First-principles data

r2SCAN predicts that orthorhombic AlAs4Ca3La (Pbam, No. 55) has a density ρ of 4.12 g/cm^3, a decomposition energy (negative if stable) of 31 meV per atom and a cohesive energy (E_coh) of 4.17 eV per atom. r2SCAN+U gives monoclinic Au2NiO4Zr (C2/c, No. 15) a maximum local magnetic moment of 1.68 μB, a magnetization of 0.00 T and an energy gain of the FM state over the most stable alternative spin configuration of -1 meV per magnetic atom. r2SCAN predicts that tetragonal AlNaTe2 (I-42d, No. 122) has a K_0 of 24 GPa. r2SCAN+U gives monoclinic MnMoO6Sr2 an E_f of -2.7 eV per atom. r2SCAN+rVV10 predicts that TiWS4 (P63/mmc) has a density ρ of 5.31 g/cm^3, a decomposition energy (negative if stable) of 40 meV per atom, a cohesive energy (E_coh) of 5.45 eV per atom and a density of states at the Fermi energy of 0.15 per eV per atom. r2SCAN+rVV10 predicts that Al5BiP4 (Pca21) has a density ρ of 3.53 g/cm^3, a decomposition energy (negative if stable) of 50 meV per atom, a cohesive energy (E_coh) of 4.08 eV per atom and a density of states at the Fermi energy of 0.04 per eV per atom. r2SCAN gives InGeSi (Cmcm) an atomic volume of 23 Å3/atom. r2SCAN gives cubic potassium fluoride (KF) (F-43m, No. 216) an atomic volume of 25 Å3/atom. Experiment gives KF (Fm-3m) a volume of 19.11 Å³/atom (diffraction). r2SCAN+rVV10 predicts that monoclinic GeS5Sc2 (P2_1/c, No. 14) has a calculated E_g of 1.8 eV. r2SCAN gives hexagonal Al3Ca2Mn (P6_3/mmc, No. 194) a magnetization M of 0.0 μB per atom. r2SCAN predicts that tetragonal Fe2Ga4Ni (I4/mmm, No. 139) has a magnetization M of 0.0 μB per atom. r2SCAN+U predicts that CaMn8O16 (Pc) (remark: the magnetic order is undecided) has a magnetization M of 0.0 μB per atom. HSE06 predicts that trigonal terbium trihydride (remark: 4f levels left out) has a calculated direct band gap of 0.28 eV. r2SCAN gives tetragonal Ca2LaN5Ti2 (I4/mmm, No. 139) an E_f of -1.6 eV per atom. r2SCAN gives monoclinic C2Mn4Mo (C2/c, No. 15) an elastic shear modulus of 75 GPa and an elastic modulus of 193 GPa. r2SCAN+rVV10 predicts that monoclinic Bi2CoTe5 (C2/m, No. 12) has an E_f of -0.1 eV per atom. r2SCAN+rVV10 predicts that orthorhombic Al2MgSe4 (Cmmm, No. 65) has a K_0 of 60 GPa. r2SCAN predicts that tetragonal C2CaCo2Lu (P-4m2, No. 115) has a K_0 of 112 GPa. r2SCAN predicts that hexagonal aluminium fluoride (AlF3) (P6_322, No. 182) has a magnetization M of 0.0 μB per atom. r2SCANh predicts that pyrochlore silver antimonate has an atomic volume of 13 Å3/atom. Experiment gives AgSbO3 (Fd-3m) a volume of 13.44 Å³/atom (298 K, diffraction). r2SCAN+rVV10 gives monoclinic Ba3O5Zn2 (P2_1/m, No. 11) a density ρ of 6.36 g/cm^3, a decomposition energy (negative if stable) of 19 meV per atom and a cohesive energy (E_coh) of 4.85 eV per atom. r2SCAN+rVV10 predicts that triclinic Ga2O5Si (P-1, No. 2) has a density ρ of 5.17 g/cm^3, a decomposition energy (negative if stable) of 13 meV per atom and a cohesive energy (E_coh) of 5.62 eV per atom. r2SCAN predicts that triclinic GeW2 (P-1, No. 2) has an E_f of 0.1 eV per atom. r2SCAN+rVV10 gives monoclinic O6SbScTi (P2_1/c, No. 14) an E_f of -2.9 eV per atom.